formula; symmetry; system; functional; remark; result; measured
HfVTiO6; P3m1; at 10 GPa; DFT (LDA); -; "a 3.384 Å; cell parameter along the c axis 8.105 Å; crystal density 7.709 g/cm3; average nearest-neighbor distance ⟨dNN⟩ 2.000 Å; shortest V–X distance (X in the first shell) 1.912 Å; distance from vanadium to the furthest atom in its first coordination sphere 2.036 Å"; -
Pd3Au2CuSn2; Pmm2; -; DFT (r2SCAN); -; volume per atom 16.6 Å³/atom; -
eta2-AlCu; C2/m; +1.2% biaxial strain in the (100) plane; DFT (PBE); -; "a 12.10 Å; lattice parameter b 4.151 Å; cell parameter along the c axis 7.010 Å; crystal density 5.234 g/cm3; average nearest-neighbor distance ⟨dNN⟩ 2.484 Å; shortest Al–X distance (X in the first shell) 2.402 Å"; unstrained AlCu (η, C2/m): density 5.31 g/cm³
Cr4ZrMo3N8; Cm; -3.6% axial strain along [010] at fixed cross-section; PET-OMat-S (machine-learned potential); -; "strain energy per atom 17.37 meV atom⁻¹; uniaxial tensile stress (negative in compression) -17.17 GPa"; -
ScBi2AlO6; R3; -; MS2; doubtful: it includes the strain energy of another functional's geometry; E_form -2.22 eV per atom; -
NiZrO3; R3c; -; DFT (r2SCAN); -; volume per atom 11.3 Å³/atom; -
LiAg5Sn2; Pm; -; PET-MAD-S 1.6 (machine-learned potential); -; volume per atom 18.5 Å³/atom; -
GaAlO3; R32; -; DFT (LDA); -; calculated Eg 3.86 eV; GaAlO3 (alloy, R-3c): band gap 6.45 eV (film, XPS energy-loss onset)
AlGe2TaO6; P4/mmm; -; LAK; -; calculated Eg 1.80 eV; -
CoIrSi2; P2_1; -; PET-OMat-S (machine-learned potential); -; volume per atom 12.3 Å³/atom; -
low cristobalite (SiO2); -; -; DFT (PBEsol); -; "elastic stiffness constant C33 45.21 GPa; elastic stiffness constant C44 71.07 GPa; longitudinal wave speed cL in a polycrystal 5.487 km/s; shear sound speed (polycrystalline) 4.226 km/s; Debye temperature ΘD from the average sound velocity 546.1 K"; "C33 42.4 GPa (single crystal, Brillouin scattering), C44 67.2 GPa (single crystal, Brillouin scattering), Debye temperature 475 K (α-cristobalite, calorimetric, low-temperature limit, approximate); SiO2 (amorphous): transverse speed of sound 3.76 km/s; SiO2 (amorphous, fused quartz): longitudinal speed of sound 5.96 km/s (isotropic glass)"
ordered Al0.4Ga0.6N; R3m; -; DFT (LDA); -; calculated minimum direct band gap 2.473 eV; Al0.4Ga0.6N (alloy, wurtzite, P63mc): band gap 4.22 eV (film, 295 K, optical transmission)
InGaAlN3; P3m1; -; DFT (PBEsol); -; calculated Eg 0.81 eV; -
KCo2Se2; I4/mmm; under 1.5 GPa; DFT (PBE); -; "a 3.864 Å; cell parameter along the c axis 13.04 Å; crystal density 5.372 g/cm3; average nearest-neighbor distance ⟨dNN⟩ 2.542 Å; ⟨d⟩ from the Co site to its 4 NNs 2.340 Å"; KCo2Se2 (I4/mmm) at ambient pressure: a = 3.841, c = 13.802 Å (synchrotron powder diffraction)
SnO2; -; nanosheet, in-plane uniaxial ε = -1%, ⊥ shortest lattice translation; DFT (PBE); -; ionisation energy 8.38 eV; -
HfWSi4; Amm2; -; DFT (PBE); -; "crystal density 8.568 g/cm3; average nearest-neighbor distance ⟨dNN⟩ 2.544 Å; a 3.612 Å; lattice parameter b 3.610 Å; cell parameter along the c axis 14.11 Å; ⟨d⟩ from the W site to its 10 NNs 2.683 Å"; -
Sc2InGaS6; R3; -; vdW-DF-cx; -; "elastic stiffness constant C13 60.79 GPa; elastic stiffness constant C33 115.4 GPa; elastic stiffness constant C44 26.47 GPa; VRH Poisson's ratio 0.353; longitudinal wave speed cL in a polycrystal 5.663 km/s; shear sound speed (polycrystalline) 2.696 km/s"; -
rhombohedral BaTiO3; R3m; ε_biax = -1.2% in the (0001) plane; DFT (PBE); -; conduction-band effective mass 1.22 mₑ; BaTiO3 (P4mm): electron mass 6.5 m_e (n-type)
CoV3O7; R-3; -; PBE+U; -; "a 7.825 Å; cell parameter along the c axis 14.83 Å"; -
ordered Cd0.5Hg0.5Se; P3m1; -; PET-OMat-S+D3(BJ) (machine-learned potential); -; K0 49 GPa; -
BaCaTi2O6; Pmm2; -; DFT (PBE); without LO-TO splitting; highest Γ-point phonon frequency 710 cm^-1; -
BaCrSb2; I4/mmm; under 6 GPa; DFT (PBE); -; calculated Eg 0.00 eV; -
ordered Ga0.5Al0.5N; P3m1; -2.25% axial strain along [11-20] at fixed cross-section; DFT (LDA); -; "lowest optical phonon frequency at Γ (imaginary shown as negative) 179.2 cm^-1; average high-frequency dielectric constant 4.952; n∞ (orientational average) 2.225"; Ga0.5Al0.5N (alloy, P63mc): electronic permittivity 4.4 (film, in the basal plane, infrared ellipsometry)
HfZrFe2Al2; P-62m; -; PET-OMat-S (machine-learned potential); -; E_form -0.38 eV per atom; -
SnSi5Ge6; C2; +1% [010] uniaxial strain; SevenNet-l3i5 (machine-learned potential); -; "strain energy per atom 0.530 meV atom⁻¹; uniaxial tensile stress (negative in compression) 0.742 GPa"; -
rock-salt CdTe; Fm-3m; under biaxial strain of +1% in the (001) plane, other dimensions fixed; DFT (LDA); doubtful: it includes the strain energy of another functional's geometry; strain energy per atom 7.517 meV atom⁻¹; -
ReMoO6; P4mm; -; PET-MAD-S 1.6 (machine-learned potential); -; K0 165 GPa; -
MnCoIn; F-43m; -; MACE-MPA-0 (machine-learned potential); without LO-TO splitting; highest Γ-point phonon frequency 220 cm^-1; -
HfWTi2Si4; Pm; -; PET-MAD-S 1.6 (machine-learned potential); -; "G_VRH 95.72 GPa; E_VRH 240.3 GPa"; -
vacancy-ordered double perovskite Rb2SnCl6; Fm-3m; -; DFT (r2SCAN); -; "lowest optical phonon frequency at Γ (imaginary shown as negative) 28.82 cm^-1; average high-frequency dielectric constant 2.737; n∞ (orientational average) 1.654; Δn (ne − no) 0.000"; refractive index 1.665 (powder, at 589 nm, grain immersion in white light)
Ba2Mn5C4; Fmm2; -; DFT (PBE); -; E_form 0.18 eV per atom; -
ZnCdSeTe; Pmm2; -; PBE+D4; -; conduction-band effective mass 0.07 mₑ; -